First-principles data

When tetragonal Mg<sub>2</sub>NaKAs<sub>2</sub> [P4mm] (biaxially strained by -1.5% in the (100) plane) is calculated with DFT (PBEsol), the mean atomic volume is 24 A^3/atom.
When hexagonal GaFeMn<sub>4</sub>O<sub>7</sub> [P6<sub>3</sub>/mmc] is calculated with PBE+U, the mean atomic volume is 13 A^3/atom.
Experimentally, ZrSiO4 (I41/amd) has a volume of 10.88 Å³/atom (diffraction). We ran WC on ZrSiO4 [R-3m] and found that its mean atomic volume is 23 A^3/atom.
When Ti3La4O12 (R-3) is measured, the volume is 12.33 Å³/atom (diffraction). We ran DFT (PBE) on rhombohedral Ti<sub>3</sub>La<sub>4</sub>O<sub>12</sub> [R-3] and found that its mean atomic volume is 13 A^3/atom.
When LaOCl (P4/nmm) is measured, the volume is 19.47 Å³/atom (293 K, diffraction). When PbFCl-type lanthanum oxide chloride is calculated with r2SCAN meta-GGA, the mean atomic volume is 20 A^3/atom.
We ran PET-OMat-S (machine-learned potential) on monoclinic AlScIn<sub>2</sub>N<sub>4</sub> [Cm] ([100] axis strained uniaxially by -2%) and found that its mean atomic volume is 14 A^3/atom.
When ScInN2 [C2/m] (+1.2% uniaxial strain along [001]) is calculated with PET-MAD-S 1.6 (machine-learned potential), the mean atomic volume is 12 A^3/atom.
When tetragonal In<sub>8</sub>Ni<sub>4</sub>Y [I4/mmm] is calculated with DFT (PBE), the mean atomic volume is 19 A^3/atom.
When orthorhombic WNbNaO<sub>6</sub> [Imma] is calculated with r2SCAN meta-GGA, the mean atomic volume is 15 A^3/atom.
When Nb3ZrO8 [Cmmm] is calculated with SevenNet-l3i5 (machine-learned potential), the mean atomic volume is 11 A^3/atom.
We ran PET-MAD-S 1.6 (machine-learned potential) on TaWCrC [P-3m1] and found that its mean atomic volume is 13 A^3/atom.
In the lab, Al (Fm-3m) shows a volume of 16.60 Å³/atom (diffraction). We ran DFT (PBEsol) on Al [Fm-3m] and found that its mean atomic volume is 16 A^3/atom.
We ran MEAM (force field) on tetragonal Ni<sub>3</sub>Fe<sub>2</sub>Mn [P4/mmm] (biaxially strained by +0.5% in the (001) plane) and found that its mean atomic volume is 12 A^3/atom.
When Al5Mo (R-3c) is measured, the volume is 15.47 Å³/atom (diffraction). When rhombohedral Al<sub>5</sub>Mo [R-3c] is calculated with DFT (PBEsol), the mean atomic volume is 15 A^3/atom.
When MgCdZn2O4 [P3m1] (-3% uniaxial strain along [1-100]) is calculated with CHGNet 0.3.0 (machine-learned potential), the mean atomic volume is 13 A^3/atom.
When unstrained MoO3 (P21/c) is measured, the volume is 13.34 Å³/atom (diffraction). When beta′-molybdic anhydride (biaxially strained by -0.5% in the (001) plane) is calculated with MACE-MPA-0 (machine-learned potential) (remark: doubtful), the mean atomic volume is 15 A^3/atom.
When NiAg11Sn3Sb [Pm] is calculated with r2SCAN meta-GGA, the mean atomic volume is 18 A^3/atom.
When monoclinic AlGa<sub>5</sub>P<sub>3</sub>As<sub>3</sub> [Cm] ([100] axis strained uniaxially by +1%) is calculated with PET-OMat-S (machine-learned potential), the mean atomic volume is 22 A^3/atom.
When monoclinic B<sub>3</sub>N<sub>2</sub>As [C2/m] is calculated with DFT-LDA, the mean atomic volume is 10 A^3/atom.
In the lab, unstrained Be (P63/mmc) shows a volume of 8.11 Å³/atom (diffraction). We ran DFT (PBEsol) on hexagonal beryllium [P6<sub>3</sub>/mmc] (biaxially strained by +1.6% in the (0001) plane) and found that its mean atomic volume is 8 A^3/atom.
When Na2Mg2CSe [Pmm2] is calculated with PET-OMAD-S (machine-learned potential), the mean atomic volume is 22 A^3/atom.
Measurements on unstrained AuTi3 (Pm-3n) find a volume of 16.54 Å³/atom (diffraction). We ran PET-MAD-S 1.6 (machine-learned potential) on A15 AuTi<sub>3</sub> (biaxially strained by -1% in the (001) plane) and found that its mean atomic volume is 16 A^3/atom.
When orthorhombic MoW<sub>2</sub>Si<sub>6</sub> [C222] (biaxially strained by +1.2% in the (100) plane) is calculated with DFT (PBEsol), the mean atomic volume is 14 A^3/atom.
When orthorhombic HgCd<sub>4</sub>S<sub>5</sub> [Imm2] (biaxially strained by +1% in the (001) plane) is calculated with r2SCAN+rVV10, the mean atomic volume is 25 A^3/atom.